PBEsol run on ordered In₀.₅Al₀.₅N (C2), on the lattice of GaAlN2 finished: hole effective mass mh* harmonically averaged over directions = 0.529 m_0
PBE run on WMoO6 (P4cc), -1% biaxial strain in the (001) plane finished: volume = 13.7 A^3/atom
HSE06@PBE run on ordered Al₀.₅In₀.₅GaO₃ (P3̄m1) finished: calculated bandgap energy = 3.79 eV
PBEsol run on CdNi3O4 (Pm-3m), -0.5% uniaxial strain along [111] finished: calculated bandgap energy = 0.00 eV
Stillinger-Weber (force field) run on ordered Cd₀.₅Hg₀.₅Se₀.₂₅S₀.₂₅Te₀.₅ (Pmm2), -0.75% biaxial strain in the (010) plane finished: volume = 29.7 A^3/atom
MACE-MPA-0+D3(BJ) (machine-learned potential) run on ordered Sc₀.₂₅Al₀.₇₅N (Pm3̄m), at 4 GPa finished: volume = 9.0 A^3/atom
PBE run on BaCl₆Cs₂Pb (P4/mmm), at 4 GPa finished: volume = 35.3 A^3/atom
PBE+D3(BJ) run on S₃Se₅W₃Zr (P3m1) finished: ΔHf = -0.79 eV atom⁻¹
PBEsol run on FeNiPt₂ (Pmmm), +2.4% uniaxial strain along [001] finished: net spin moment = 1.03 μ_B/atom
PBEsol run on PtSiZr (Pnma) finished: volume = 16.1 A^3/atom; vs measured: volume 16.17 Å³/atom (295 K, diffraction)
MACE-MPA-0 (machine-learned potential) run on Ba₂O₆SnTi (Fm3̄m), +1% uniaxial strain along [001] finished: elastic strain energy = 0.866 meV per atom, stress along the uniaxial loading direction (positive for tension) = 1.991 GPa
PET-MAD-S 1.6 (machine-learned potential) run on Ga3Al3NAs5 (Pm), +1.2% uniaxial strain along [001] finished: volume = 20.5 A^3/atom
PBEsol run on Ba₂BiO₆Ta (R3̄), +2% biaxial strain in the (0001) plane, other dimensions held finished: avg. NN distance rNN = 2.202 Å, shortest center-to-vertex distance in the Ba coordination polyhedron = 2.779 Å, d_max from Ba to its first coordination shell = 3.139 Å
PET-OMat-S (machine-learned potential) run on hexagonal Mg2Ni (P6222) finished: volume = 17.0 A^3/atom; vs measured: volume 17.25 Å³/atom (diffraction)
PBE0@PBE run on W2S3Se, sheet, +2% biaxial strain in its plane finished: calculated bandgap energy = 2.51 eV
PBEsol run on TaSiAs (P4/nmm) finished: calculated bandgap energy = 0.00 eV
PBEsol run on KBiHf2O6 (Amm2), +1.5% biaxial strain in the (100) plane finished: hole effective mass mh* harmonically averaged over directions = 1.742 m_0, average in-plane stress (σxx + σyy)/2 (tensile > 0) = 3.948 GPa
r2SCAN run on C₄ErTi (Pmmm) finished: density of states within about 0.2 eV of the Fermi energy = 0.496 states/eV per atom, electron spin polarization in an energy window around EF = -45.03 %, maximum local spin moment = 2.667 Bohr magnetons
MACE-MPA-0 (machine-learned potential) run on GeNbO₈SiY (I4̄m2) finished: G_Hill = 74.08 GPa, modulus of elasticity (Hill average) = 196.9 GPa, stiffness matrix element C11 = 332.9 GPa, stiffness matrix element C12 = 75.81 GPa, stiffness matrix element C13 = 137.2 GPa, stiffness matrix element C33 = 383.4 GPa
PBEsol run on ordered In₀.₄Ga₀.₄Al₀.₂N (R3m) finished: hole effective mass mh* harmonically averaged over directions = 0.277 m_0
PBEsol run on Al₂HfO₆Sr (P4/mmm), at 6 GPa finished: hole effective mass mh* harmonically averaged over directions = 0.814 m_0
PBE run on ordered Ta₀.₅Nb₀.₅N (P6̄) finished: volumetric mass density = 10.88 g/cc, avg. NN distance rNN = 2.096 Å, lattice parameter a = 5.232 Å, cell length c = 5.830 Å, average distance from the Nb site to its first coordination shell = 2.120 Å
PBEsol run on perovskite NO₂SrTa (I4/mcm), +2.4% biaxial strain in the (001) plane finished: effective mass of electrons = 0.43 m_0
PBEsol run on tetragonal O₂Zr, +2% uniaxial strain along [110] finished: static k value = 65.4; vs measured: unstrained O2Zr (tetragonal, P42/nmc): static permittivity 26 (ceramic, 298 K, at 100 kHz)
PBE run on GeSb₂Se₄, freestanding sheet, +2% uniaxial strain in its plane, at right angles to a shortest lattice vector (remark: doubtful) finished: E_vac − EF = 4.88 eV
SevenNet-l3i5 (machine-learned potential) run on Ga₂S₂Te (I4₁md), +1.2% biaxial strain in the (001) plane finished: volume = 27.6 A^3/atom
PBE+D3(BJ) run on AlBiO₃ (R3m), -1.5% biaxial strain in the (0001) plane finished: effective mass of electrons = 0.29 m_0
PBE run on ZnSiO3 (Ibam), +2.4% uniaxial strain along [001], other dimensions held finished: effective mass of electrons = 0.44 m_0
r2SCAN run on AgIn₅Se₈ (F4̄3m) finished: volume = 26.6 A^3/atom; vs measured: AgIn5Se8 (P-42m): volume 27.86 Å³/atom (diffraction)
r2SCAN run on Br₃NY₂ (Ibam), at 4.5 GPa finished: effective mass of electrons = 1.04 m_0
PBE+U run on NaLiFeO2 (Cmc21) finished: volume = 12.6 A^3/atom
PET-MAD-S 1.6 (machine-learned potential) run on InSb (P4/mmm), at 1.5 GPa finished: volume = 27.8 A^3/atom; vs measured: InSb (F-43m) at ambient pressure: volume 34.12 Å³/atom (diffraction)